Calculated properties

Q: What does AM05 give for Co2NiAl2 in R3m?
A: The net moment is 0.40 μB per atom.

Q: What does TM give for Cs2IrF6 (cesium hexafluoroiridate(IV)) in Fm-3m?
A: The net moment is 0.11 μB per atom.

Task: estimate the r²SCAN result for Co2PdGeSi2 in P4/mmm (at 3 GPa).
Answer: net moment 0.25 μB per atom

Q: What does GGA-PBEsol give for Co3Pd2Pt3 in P3m1?
A: The net moment is 0.93 μB per atom.

Task: estimate the HLE17 result for RuRhNi2Cu8 in I4/mmm (remark: doubtful).
Answer: net moment 0.20 μB per atom

Q: What does B3PW91 give for BiFeO3 in P4mm (+2.4% uniaxial strain along [110])?
A: The net moment is 0.00 μB per atom.
Experimentally, BiFeO3 (perovskite) has a saturation moment per atom of 0.01 μB (in a saturating field, 5 K, weak ferromagnetism of canted antiferromagnet, epitaxial film, SQUID magnetometry).

Q: What does GGA-PBEsol give for FeCo9Pt2 in P3m1 (+2% biaxial strain in the (11-20) plane)?
A: The net moment is 1.53 μB per atom.

Q: What does PBE0-1/3 give for MnBr2 (manganese(II) bromide) in C2/m?
A: The net moment is 0.00 μB per atom.

Task: estimate the OFR2 result for ReNCl in P4/nmm.
Answer: net moment 0.27 μB per atom

Task: estimate the GGA-PBEsol result for Ca2Ti2As2OCl2 in I4/mmm (-0.75% biaxial strain in the (001) plane).
Answer: net moment 0.00 μB per atom

Task: estimate the r2SCAN-L result for FeB (iron monoboride) in Cmcm (+1.5% [010] uniaxial strain).
Answer: net moment 0.73 μB per atom
Experimentally, unstrained FeB (beta-FeB type, Pnma) has a saturation moment per atom of 0.55 μB (4 K, magnetometry).

Q: What does r²SCAN give for Mn3Pt5 in P2/m?
A: The net moment is 0.00 μB per atom.

Task: estimate the r²SCAN result for TiFeNiAl in F-43m (remark: doubtful).
Answer: net moment 0.25 μB per atom

Q: What does DFT-LDA give for Co3Pd5 in P4/mmm?
A: The net moment is 0.91 μB per atom.

Task: estimate the GGA-PBEsol result for Ta2CrFe in P4/mmm.
Answer: net moment 0.05 μB per atom

Task: estimate the DFT-LDA result for CuCo2Ni in I-4m2.
Answer: net moment 0.91 μB per atom